Calculated properties

compound  space group  case  method  remark  ionization energy [eV]  lab value
(010) GeSe2 surface  Fdd2  9.8 Å thin film  TPSS  -  5.74  -
(100) HgMg2SeTe2 surface  Imm2  9.0 Å thin film  HSE06@PBE  -  5.91  -
orthorhombic GeS  -  two-dimensional crystal, N = 2 layers  rev-vdW-DF2  -  5.11  GeS (orthorhombic (GeS-type, Pnma)): ionisation energy = 5.7 eV (photoemission)
(100) CdSb2 surface  Pna21  17.0 Å thin film  PBE+D3(BJ)  -  4.37  -
Hf2Se3S  Cm  two-dimensional crystal, N = 3 layers  PBE0@PBE  -  6.37  -
GeSb2STe3  R3m  two-dimensional crystal, layer number N = 1  rev-vdW-DF2  doubtful  5.41  -
SnSb2Te4  -  Ti substituting for Sb in a sheet, 1 in 8  DFT (r2SCAN)  doubtful: the run may have ended in a false, metastable or unconverged electronic or spin state  4.45  -
GeCrTe3  -  two-dimensional crystal  DFT (r2SCAN)  -  5.20  -
Mo2S3Se  Cm  sheet, 1 layer  PBE+D3(BJ)  doubtful  5.96  -
zinc-blende AlP  F-43m  (110) surface, 5.8 Å film  DFT-PBE  -  5.58  -
SnCdSSe  R3m  two-dimensional crystal, N = 2 layers  rev-vdW-DF2  doubtful  5.40  -
(10-10) HgS surface  P63mc  3.6 Å thin film  DFT (LDA)  -  5.10  HgS (phase not stated): ionisation energy = 5.9 eV (photoelectric threshold)
(11-20) In4GaAs5 surface  R3m  4.2 Å thin film  DFT-PBEsol  -  5.15  -
(110) MgO surface  -  10.4 Å thin film  PBE+D3(BJ)  -  4.76  MgO (Fm-3m): ionisation energy = 6.7 eV (MIES)
1T-HfSe2  -  two-dimensional crystal, N = 4 layers  DFT (LDA)  -  5.63  -
CrPS4  -  two-dimensional crystal  hybrid DFT (HSE06)  -  6.64  -
(0001) beta-Ge3N4 surface  P63/m  7.8 Å thin film  DFT (LDA)  -  6.27  -
(001) AgP2 surface  P21/c  14.2 Å thin film  HSE06@PBE  doubtful: the step to a band edge, which was taken from another method's bands, may not hold here  5.47  -
BiSbSe3  R3m  two-dimensional crystal, layer number N = 1  PBEsol+D3(BJ)  doubtful  5.73  -
KNaH2  -  (110)-oriented slab, ~10 Å thick ({100} of the parent cubic lattice), outermost K replaced by Rb  LAK  -  3.35  -
NaI  -  (110)-oriented slab, thickness ~11 Å, Li replacing the outermost Na atoms  HSE06@PBE  -  6.57  -
InGaN2  -  (11-20) film, about 8 Å thick (on the ordered crystal's own axes), with Sb for the outermost In  PBE0@PBE  -  6.02  -
3R-WS2  R3m  two-dimensional crystal, N = 5 layers  rev-vdW-DF2  doubtful  5.05  WS2 (R3m): ionisation energy = 5.74 eV (film, 1 layer)
MgIn2Se4  R-3m  two-dimensional crystal, layer number N = 1  DFT (r2SCAN)  -  5.60  -